Formula & Symmetry & System & experiment & Theory & Remark & Theoretical Eg [eV] \\
\hline
2H-WSSe & - & atomically thin sheet, 2-layer slab & WSSe (P3m1): optical gap 1.84 eV (film, 1 layer, photoluminescence band centre) & HSE06@PBE & - & 1.51 \\
rutile germanium dioxide & P4₂/mnm & (001) face, thickness t = 11.6 Å & bulk GeO2 (rutile, P42/mnm): band gap 4.68 eV (10 K, optical absorption) & HSE06@PBE & - & 2.43 \\
monoclinic Al₂AsSb & Cm & - & - & PBE0@PBE & - & 1.77 \\
Ag4SeTe & Pc & - & - & HSE06@PBE & - & 0.21 \\
cubic LaIn₃ & Pm3̄m & (111) face, thickness t = 8.1 Å & bulk LaIn3 (Pm-3m): band gap 0 eV (a metal, no gap) & DFT (PBEsol) & - & 0.00 \\
ZrMoTe4 & P21/m & - & - & vdW-DF & - & 0.00 \\
tetragonal In₄GaPAs₄ & I4̄m2 & - & - & HSE06 hybrid DFT & - & 0.74 \\
SnSiO4 & Pmn21 & (100) surface, 7.4 Å film & - & PBEsol+D3(BJ) & - & 0.59 \\
beta-mercury sulfide & - & (110) face, thickness t = 10.4 Å & HgS (F-43m): optical gap 0.54 eV (film, absorption edge from transmission and reflection) & LAK & - & 0.89 \\
wurtzite zinc sulfide & P6₃mc & - & band gap 3.91 eV (2H, 2 K, gap at Gamma) & HSE06@PBE & - & 3.47 \\
trigonal Ge₃C & P3m1 & (112̄0) face, thickness t = 7.2 Å & - & revPBE+D3(BJ) & doubtful: the gap is so narrow that the bands may be crossed or inverted & 0.03 \\
cubic Rb₄SnS₄ & P4̄3m & - & - & PBE0@PBE & - & 3.89 \\
cubic lanthanum hexaboride (LaB₆) & Pm3̄m & - & - & RPBE+D3 & - & 0.00 \\
CdZn2SSe2 & Cm & (010) surface, 8.1 Å film & - & DFT (PBEsol) & - & 1.70 \\
Na3SbS4 & I-43m & - & - & r2SCAN meta-GGA & - & 2.43 \\
monoclinic WMo₂S₆ & Cm & - & - & HSE06@PBE & - & 1.29 \\
Al3In2GaN6 & P1 & - & - & PW91 & - & 1.90 \\
trigonal tellurium & - & (0001) face, thickness t = 6.0 Å & bulk Te (P3121): band gap 0.33 eV (298 K) & HSE06 hybrid DFT & - & 0.74 \\
tetragonal ScAu₂ & I4/mmm & (100) face, thickness t = 5.3 Å & - & DFT (PBEsol) & - & 0.00 \\
2H delafossite copper indium oxide & - & - & - & HSEsol & - & 1.47 \\
tetragonal RhCoAl₂ & P4/mmm & (110) face, thickness t = 8.3 Å & - & DFT (PBE) & - & 0.00 \\
GaAlO3 & R-3 & (0001) surface, 8.9 Å film & GaAlO3 (alloy, R-3c): band gap 6.45 eV (film, XPS energy-loss onset) & WC & - & 3.47 \\
monoclinic Pt₃Se₄Te₂ & C2/m & - & - & DFT (PBE) & - & 0.00 \\
GeSb2Se2Te2 & R3m & sheet, 1 layer & - & rev-vdW-DF2 & - & 0.66 \\